Calculated properties

r2SCAN+rVV10 gives thorium diantimonide in P4/nmm (remark: doubtful: it includes the strain energy of another functional's geometry) a formation enthalpy of -0.93 eV/atom.
r2SCAN+rVV10 gives As substituting for Te (site 1 of 4) in MgCd3Te4 in R3m (6.25% As) (remark: doubtful) a total spin magnetic moment of the cell of 0.484 μB and a highest spin magnetic moment among all atomic sites of 0.082 μB.
DFT-PBE predicts that the (112̄0) surface of ZrTiN₂ in R3̄m (4.7 Å film) (remark: doubtful: it includes the strain energy of another functional's geometry) has a γ_surf of 2.68 J m-2.
DFT-r2SCAN predicts that PtPdSi2 in Pmc21 has a formation enthalpy of -0.60 eV/atom.
DFT-PBEsol predicts that the (110) surface of Fe3Ni in Fm-3m (7.9 Å film) has a net magnetization of 2.18 μ_B/atom.
DFT-r2SCAN gives the (1 1 1) surface of Pd₃In in Pm3̄m (6.8 Å film) a work function Φ of 4.70 eV.
DFT-PBE predicts that GaAl3 in P21/m has a near-Fermi-level density of states (DOS, window half-width ≈ 0.2 eV) of 0.394 states/eV per atom.
MACE-MPA-0 (machine-learned potential) gives CoNi₂Cu in Pmm2 a lowest ω_opt(Γ) (< 0 if imaginary) of 123.0 cm^-1.
DFT-PBEsol gives the (11-20) surface of WMoB4 in R3m (7.5 Å film) a work function Φ of 4.94 eV.
DFT-r2SCAN gives the (1 0 0) surface of AlCu in C2/m (11.3 Å film) an average nearest-neighbor distance of 2.550 Å, a film thickness t from the outermost nuclear positions of 9.777 Å and a smallest interatomic separation of 2.471 Å.
DFT-r2SCAN gives a Sb dopant on a Sn site in SnGe in R3̄m (1 in 14) (remark: doubtful: it includes the strain energy of another functional's geometry) a substitution energy E_sub of 0.11 eV.
DFT-PBE predicts that PtTe in R3̄m has a near-Fermi-level density of states (DOS, window half-width ≈ 0.2 eV) of 0.464 states/eV per atom and an average Fermi velocity of 8.149 10⁵ m/s.
WC predicts that the (11-20) surface of AlBN2 in P3m1 (8.6 Å film) has an electron affinity (EA) of 2.34 eV.
DFT (LDA) predicts that a nanosheet of tungsten(IV) sulfide in P6₃/mmc (1 layer) has an electron affinity (EA) of 4.06 eV. Measurements on WS2 (R3m) find an electron affinity of 3.62 eV (film, 1 layer, inverse photoemission with UPS).
DFT-r2SCAN predicts that the (0 1 0) surface of TaVO₅ in P2₁/m (5.6 Å film) has an electron affinity (EA) of 4.88 eV.
DFT-PBE predicts that a (100) film of ZrO2 (about 9 Å thick) has an electron affinity (EA) of 2.25 eV.
PET-OMat-S (machine-learned potential) predicts that the (110) surface of AuAgIn in F-43m (11.3 Å film) has a γ_surf of 0.57 J m-2.
DFT-r2SCAN predicts that NiRu in P4/mmm has a near-Fermi-level density of states (DOS, window half-width ≈ 0.2 eV) of 1.172 states/eV per atom and an average Fermi velocity of 4.313 10⁵ m/s.
DFT-PBEsol gives Li₂ICl in P4/mmm (remark: doubtful: the cell and its end members may not have kept one structure) a mixing enthalpy with respect to Fm3̄m LiCl and Fm3̄m LiI of 79.33 meV per atom.
DFT-PBE predicts that the (101) surface of L10 CoPt in P4/mmm (10.9 Å film) has a γ_surf of 1.69 J m-2.
DFT-PBE gives the (1 0 0) surface of YSc₂In₂N₅ in C2/m (4.7 Å film) a γ_surf of 1.95 J m-2.
DFT-r2SCAN gives the (1 1 0) surface of PbSn₄SeTe₄ in I4mm (12.8 Å film) a valence band maximum below the vacuum level of 4.30 eV.
revPBE gives ScTaMo₄ in F4̄3m a near-Fermi-level density of states (DOS, window half-width ≈ 0.4 eV) of 0.582 states/eV per atom.
RPBE predicts that the (1 1 0) surface of TaNb in Pm3̄m (13.9 Å film) (remark: doubtful: it includes the strain energy of another functional's geometry) has a γ_surf of 2.06 J m-2.
MACE-MPA-0 (machine-learned potential) gives GaAl2PAs2 in I-4m2 a formation enthalpy of -0.48 eV/atom.
PET-MAD-S 1.6 (machine-learned potential) gives a neutral As-on-Ca antisite in CaPd₂As₂ in I4/mmm (25-atom cell, from the pure elements) a defect formation enthalpy ΔHf of 3.75 eV.
revPBE gives a Sc dopant on a Nb site in TiNbCo₄ in F4̄3m (1 in 4) (remark: doubtful: it includes the strain energy of another functional's geometry) a substitution energy E_sub of -0.27 eV.
DFT-PBE gives a (110)-oriented film of cadmium(II) telluride (about 12 Å thick, with S for the outermost Te) a valence band maximum below the vacuum level of 5.42 eV.
DFT-PBEsol predicts that LiSbS₂ in C2/c has an average bond length from S to its 6 closest atoms of 2.700 Å.
DFT-r2SCAN gives Co2Si in Pnma a net magnetization of 0.51 μ_B/atom.
DFT-PBEsol gives the (111) surface of PdSe2 in Pa-3 (3.6 Å film) an electron affinity (EA) of 5.32 eV. Experimentally, PdSe2 (Pbca) has an electron affinity of 4.35 eV (nanostructure, 10.5 nm thick nanosheet).
DFT-HSE06 predicts that a nanosheet of HfSeTe has a calculated energy gap of 0.36 eV.